Within rev-vdW-DF2, (SF3)(BF4) (P3m1) is found to have a cell volume per atom of 15.2 Å³ per atom. As measured, (SF3)(BF4) (Pnma) has a volume of 13.77 Å³/atom (diffraction).

ThFe$_{2}$Si$_{2}$ (I4/mmm) was studied in DFT-PBEsol, where its cell volume per atom equals 15.2 Å³ per atom.

Fe$_{3}$Sn (P6$_{3}$/mmc) was studied in OFR2, where its cell volume per atom equals 13.6 Å³ per atom. In the lab, Fe3Sn (P63/mmc) shows a volume of 13.98 Å³/atom (diffraction).

GeRu$_{3}$O$_{8}$ (Pmmm) was studied in SCAN, where its cell volume per atom equals 10.3 Å³ per atom.